DFT results

When trigonal V$_2$Fe [P-3m1, trigonal] is calculated with SevenNet-l3i5 (machine-learned potential), the shear modulus (VRH average) is 55.52 GPa, the Hill-averaged Young's modulus is 147.5 GPa, the elastic tensor component C$_{11}$ is 265.6 GPa, the elastic tensor component C$_{12}$ is 149.7 GPa, the elastic tensor component C$_{13}$ is 79.18 GPa and the elastic tensor component C$_{33}$ is 186.0 GPa.

We ran DFT (PBEsol) on trigonal BaSrSc$_4$O$_8$ [P-31m, trigonal] and found that its shear modulus (VRH average) is 11.74 GPa, its Hill-averaged Young's modulus is 33.67 GPa, its elastic tensor component C$_{11}$ is 113.6 GPa, its elastic tensor component C$_{12}$ is 110.6 GPa and its elastic tensor component C$_{13}$ is 55.46 GPa.

When triclinic ZnIn$_3$AsTe$_4$ [P1, triclinic] (P1 ordering, 44% unlike pairs) is calculated with PET-OMat-S (machine-learned potential), the shear modulus (VRH average) is 15.60 GPa, the Hill-averaged Young's modulus is 38.82 GPa, the max. Γ phonon freq. (computed cell) is 214.3 cm-1, the energy difference ΔE with respect to the P1 arrangement having 50% dissimilar-atom pairs is 3.745 meV per atom, the ν$_{VRH}$ is 0.244 and the aggregate compressional wave velocity V$_P$ is 2.922 km s⁻¹.

We ran MACE-MPA-0 (machine-learned potential) on tetragonal Mg$_7$CuO$_8$ [P4/mmm, tetragonal] and found that its shear modulus (VRH average) is 100.1 GPa, its Hill-averaged Young's modulus is 247.4 GPa, its elastic tensor component C$_{11}$ is 266.1 GPa, its elastic tensor component C$_{12}$ is 101.8 GPa, its elastic tensor component C$_{13}$ is 107.6 GPa and its elastic tensor component C$_{33}$ is 242.6 GPa.

When tetragonal La$_2$CoPtC [P4/mmm, tetragonal] (constrained to the La$_2$CoAuC lattice) is calculated with MACE-MPA-0 (machine-learned potential), the shear modulus (VRH average) is 25.22 GPa, the Hill-averaged Young's modulus is 68.82 GPa, the elastic tensor component C$_{11}$ is 134.3 GPa, the elastic tensor component C$_{12}$ is 56.93 GPa, the elastic tensor component C$_{13}$ is 38.78 GPa and the elastic tensor component C$_{33}$ is 237.3 GPa.

We ran GFN1-xTB (tight binding) on monoclinic ScTi$_5$N$_6$ [C2/m, monoclinic] and found that its shear modulus (VRH average) is 95.22 GPa, its Hill-averaged Young's modulus is 246.7 GPa, its ν$_{VRH}$ is 0.295, its aggregate compressional wave velocity V$_P$ is 7.714 km s⁻¹, its v$_t$ (polycrystal) is 4.158 km s⁻¹ and its Debye temperature Θ$_D$ from the average sound velocity is 658.2 K.

We ran PET-OMat-S (machine-learned potential) on hexagonal HfCuSi [P6$_3$/mmc, hexagonal] and found that its shear modulus (VRH average) is 74.23 GPa, its Hill-averaged Young's modulus is 188.9 GPa, its elastic tensor component C$_{11}$ is 281.3 GPa, its elastic tensor component C$_{12}$ is 79.07 GPa, its elastic tensor component C$_{13}$ is 115.5 GPa and its elastic tensor component C$_{33}$ is 134.4 GPa.

When La2Pt4Al3Si [P-4m2] is calculated with PET-OMat-S (machine-learned potential), the shear modulus (VRH average) is 18.57 GPa, the Hill-averaged Young's modulus is 52.95 GPa, the elastic tensor component C$_{11}$ is 167.2 GPa, the elastic tensor component C$_{12}$ is 74.99 GPa, the elastic tensor component C$_{13}$ is 105.2 GPa and the elastic tensor component C$_{33}$ is 166.9 GPa.

When cubic TiRhCoPb [F-43m, cubic] is calculated with HSE06 hybrid DFT (remark: not the ground state), the shear modulus (VRH average) is 52.66 GPa, the Hill-averaged Young's modulus is 142.6 GPa, the elastic tensor component C$_{11}$ is 201.8 GPa, the elastic tensor component C$_{12}$ is 142.9 GPa, the elastic tensor component C$_{44}$ is 77.60 GPa and the maximum local spin moment is 1.874 μB.

We ran DFT (PBEsol) on tetragonal CsNa$_2$SbSe$_4$ [I-42m, tetragonal] and found that its shear modulus (VRH average) is 7.37 GPa, its Hill-averaged Young's modulus is 19.50 GPa, its elastic tensor component C$_{11}$ is 37.97 GPa, its elastic tensor component C$_{12}$ is 18.48 GPa and its elastic tensor component C$_{13}$ is 10.83 GPa.

When orthorhombic Sn$_4$S$_3$Te [Cmmm, orthorhombic] is calculated with PET-MAD-S 1.6 (machine-learned potential), the shear modulus (VRH average) is 25.38 GPa, the Hill-averaged Young's modulus is 64.89 GPa, the ν$_{VRH}$ is 0.279, the aggregate compressional wave velocity V$_P$ is 3.898 km s⁻¹, the v$_t$ (polycrystal) is 2.160 km s⁻¹ and the Debye temperature Θ$_D$ from the average sound velocity is 239.8 K.

When tetragonal TiNbPd$_8$ [P4/m, tetragonal] is calculated with MACE-MPA-0 (machine-learned potential), the shear modulus (VRH average) is 61.48 GPa, the Hill-averaged Young's modulus is 164.5 GPa, the elastic tensor component C$_{11}$ is 230.7 GPa, the elastic tensor component C$_{12}$ is 117.6 GPa, the elastic tensor component C$_{13}$ is 153.5 GPa and the elastic tensor component C$_{33}$ is 215.7 GPa.

When monoclinic Au$_9$Zn$_2$ [C2/m, monoclinic] is calculated with MACE-MPA-0 (machine-learned potential), the shear modulus (VRH average) is 16.65 GPa, the Hill-averaged Young's modulus is 47.79 GPa, the ν$_{VRH}$ is 0.435, the aggregate compressional wave velocity V$_P$ is 2.979 km s⁻¹, the v$_t$ (polycrystal) is 1.008 km s⁻¹ and the Debye temperature Θ$_D$ from the average sound velocity is 131.4 K.

When zinc-blende cadmium(II) selenide [F-43m, cubic] is calculated with rev-vdW-DF2, the shear modulus (VRH average) is 13.74 GPa, the Hill-averaged Young's modulus is 37.66 GPa, the energy per atom referenced to the NiAs-type structure is -110.2 meV per atom, the ν$_{VRH}$ is 0.370 and the aggregate compressional wave velocity V$_P$ is 3.494 km s⁻¹. Experimentally, CdSe (F-43m) has a Young's modulus of 53 GPa (film, on GaSb (211)B substrate, nanoindentation). Experimentally, CdSe (P63mc) has a shear modulus of 15 GPa (polycrystal, 298 K), a Poisson's ratio of 0.37 and a longitudinal speed of sound of 3.68 km/s (polycrystal, 295 K, ultrasonic pulse-echo).

When hexagonal SrCd$_3$Ga$_2$ [P6/mmm, hexagonal] is calculated with PET-OMat-S (machine-learned potential) (remark: doubtful: it relaxed to a cell whose proportions differ from the given one's by over 8%), the shear modulus (VRH average) is 11.23 GPa, the Hill-averaged Young's modulus is 30.65 GPa, the elastic tensor component C$_{11}$ is 53.99 GPa, the elastic tensor component C$_{12}$ is 31.84 GPa, the elastic tensor component C$_{13}$ is 27.22 GPa and the elastic tensor component C$_{33}$ is 59.30 GPa.

When orthorhombic CaAg$_2$AlSe$_4$ [I222, orthorhombic] is calculated with PET-OMat-S (machine-learned potential), the shear modulus (VRH average) is 14.09 GPa, the Hill-averaged Young's modulus is 38.25 GPa, the ν$_{VRH}$ is 0.358, the aggregate compressional wave velocity V$_P$ is 3.526 km s⁻¹, the v$_t$ (polycrystal) is 1.660 km s⁻¹ and the Debye temperature Θ$_D$ from the average sound velocity is 192.0 K.

When antifluorite dilithium sulfide [Fm-3m, cubic] is calculated with PBEsol+D3, the shear modulus (VRH average) is 35.53 GPa, the Hill-averaged Young's modulus is 85.04 GPa, the elastic tensor component C$_{11}$ is 93.85 GPa, the elastic tensor component C$_{12}$ is 23.14 GPa and the elastic tensor component C$_{44}$ is 35.65 GPa.

We ran SevenNet-0 (machine-learned potential) on BaNiSe2O8 [R-3] and found that its shear modulus (VRH average) is 23.88 GPa, its Hill-averaged Young's modulus is 61.35 GPa, its elastic tensor component C$_{11}$ is 98.01 GPa, its elastic tensor component C$_{12}$ is 38.78 GPa, its elastic tensor component C$_{13}$ is 30.81 GPa and its elastic tensor component C$_{33}$ is 53.45 GPa.

We ran SevenNet-l3i5 (machine-learned potential) on rhombohedral Cs$_3$TlF$_4$ [R3m, rhombohedral] and found that its shear modulus (VRH average) is 7.49 GPa, its Hill-averaged Young's modulus is 19.11 GPa, its elastic tensor component C$_{11}$ is 24.97 GPa, its elastic tensor component C$_{12}$ is 9.72 GPa, its elastic tensor component C$_{13}$ is 9.06 GPa and its elastic tensor component C$_{33}$ is 22.46 GPa.

When orthorhombic Sr$_4$AuCd$_3$ [Pmm2, orthorhombic] is calculated with SevenNet-0 (machine-learned potential), the shear modulus (VRH average) is 8.54 GPa, the Hill-averaged Young's modulus is 22.98 GPa, the ν$_{VRH}$ is 0.346, the aggregate compressional wave velocity V$_P$ is 2.609 km s⁻¹, the v$_t$ (polycrystal) is 1.265 km s⁻¹ and the Debye temperature Θ$_D$ from the average sound velocity is 130.1 K.

When tetragonal Sr$_5$Bi$_2$OTe [P4/mmm, tetragonal] is calculated with SevenNet-0 (machine-learned potential), the shear modulus (VRH average) is 11.69 GPa, the Hill-averaged Young's modulus is 31.53 GPa, the elastic tensor component C$_{11}$ is 62.13 GPa, the elastic tensor component C$_{12}$ is 25.95 GPa, the elastic tensor component C$_{13}$ is 21.39 GPa and the elastic tensor component C$_{33}$ is 53.50 GPa.

We ran PET-OMat-S (machine-learned potential) on monoclinic Ca$_4$AgPd$_3$Zn$_2$ [C2, monoclinic] and found that its shear modulus (VRH average) is 22.01 GPa, its Hill-averaged Young's modulus is 58.09 GPa, its ν$_{VRH}$ is 0.320, its aggregate compressional wave velocity V$_P$ is 3.953 km s⁻¹, its v$_t$ (polycrystal) is 2.035 km s⁻¹ and its Debye temperature Θ$_D$ from the average sound velocity is 240.6 K.

We ran PET-OMat-S (machine-learned potential) on tetragonal NbFeGa$_5$ [P4/mmm, tetragonal] and found that its shear modulus (VRH average) is 55.27 GPa, its Hill-averaged Young's modulus is 142.3 GPa, its elastic tensor component C$_{11}$ is 179.1 GPa, its elastic tensor component C$_{12}$ is 65.79 GPa, its elastic tensor component C$_{13}$ is 80.79 GPa and its elastic tensor component C$_{33}$ is 191.8 GPa.

When cubic MoC (molybdenum monocarbide) [F-43m, cubic] is calculated with MACE-MPA-0 (machine-learned potential), the shear modulus (VRH average) is 13.54 GPa, the Hill-averaged Young's modulus is 39.47 GPa, the energy per atom referenced to the WC-type structure is 487.4 meV per atom, the ν$_{VRH}$ is 0.457, the aggregate compressional wave velocity V$_P$ is 4.936 km s⁻¹ and the v$_t$ (polycrystal) is 1.385 km s⁻¹. Experimentally, MoC (hexagonal) has a Poisson's ratio of 0.204.

We ran MACE-MPA-0 (machine-learned potential) on triclinic In$_5$SnBi$_2$AsTe [P1, triclinic] and found that its shear modulus (VRH average) is 11.62 GPa, its Hill-averaged Young's modulus is 31.33 GPa, its ν$_{VRH}$ is 0.348, its aggregate compressional wave velocity V$_P$ is 2.891 km s⁻¹, its v$_t$ (polycrystal) is 1.394 km s⁻¹ and its Debye temperature Θ$_D$ from the average sound velocity is 140.7 K.

When rhombohedral Zn$_2$In$_3$MnS$_8$ [R-3m, rhombohedral] is calculated with SevenNet-l3i5 (machine-learned potential), the shear modulus (VRH average) is 22.20 GPa, the Hill-averaged Young's modulus is 60.01 GPa, the elastic tensor component C$_{11}$ is 108.0 GPa, the elastic tensor component C$_{12}$ is 51.25 GPa, the elastic tensor component C$_{13}$ is 44.60 GPa and the elastic tensor component C$_{33}$ is 108.9 GPa.

We ran MACE-MPA-0 (machine-learned potential) on CrCu3Te4 [P-43m] and found that its shear modulus (VRH average) is 14.05 GPa, its Hill-averaged Young's modulus is 35.35 GPa, its elastic tensor component C$_{11}$ is 40.26 GPa, its elastic tensor component C$_{12}$ is 16.37 GPa, its elastic tensor component C$_{44}$ is 15.66 GPa and its ν$_{VRH}$ is 0.258.

We ran SevenNet-0+D3(BJ) (machine-learned potential) on orthorhombic LaGaO$_3$ (lanthanum gallium oxide) [Imma, orthorhombic] and found that its shear modulus (VRH average) is 51.31 GPa, its Hill-averaged Young's modulus is 139.4 GPa, its ν$_{VRH}$ is 0.359, its aggregate compressional wave velocity V$_P$ is 5.705 km s⁻¹, its v$_t$ (polycrystal) is 2.678 km s⁻¹ and its Debye temperature Θ$_D$ from the average sound velocity is 393.0 K.

When trigonal RbLiGeF$_6$ [P312, trigonal] is calculated with DFT-LDA, the shear modulus (VRH average) is 15.95 GPa, the Hill-averaged Young's modulus is 42.66 GPa, the elastic tensor component C$_{11}$ is 66.18 GPa, the elastic tensor component C$_{12}$ is 34.13 GPa and the elastic tensor component C$_{13}$ is 31.55 GPa.

When hexagonal NpN (neptunium mononitride) [P6$_3$mc, hexagonal] is calculated with r2SCAN meta-GGA (remark: doubtful), the shear modulus (VRH average) is 32.58 GPa, the Hill-averaged Young's modulus is 89.47 GPa, the ν$_{VRH}$ is 0.373, the aggregate compressional wave velocity V$_P$ is 3.842 km s⁻¹, the v$_t$ (polycrystal) is 1.728 km s⁻¹ and the Debye temperature Θ$_D$ from the average sound velocity is 217.1 K.

We ran MACE-MPA-0 (machine-learned potential) on orthorhombic BaMg$_5$Au$_2$ [Immm, orthorhombic] and found that its shear modulus (VRH average) is 19.95 GPa, its Hill-averaged Young's modulus is 50.59 GPa, its ν$_{VRH}$ is 0.268, its aggregate compressional wave velocity V$_P$ is 3.427 km s⁻¹, its v$_t$ (polycrystal) is 1.929 km s⁻¹ and its Debye temperature Θ$_D$ from the average sound velocity is 217.7 K.

When Pt2HgSn4 [R-3m] is calculated with PET-OMAD-S (machine-learned potential), the shear modulus (VRH average) is 19.37 GPa, the Hill-averaged Young's modulus is 53.90 GPa, the elastic tensor component C$_{11}$ is 107.1 GPa, the elastic tensor component C$_{12}$ is 69.58 GPa, the elastic tensor component C$_{13}$ is 62.43 GPa and the elastic tensor component C$_{33}$ is 147.1 GPa.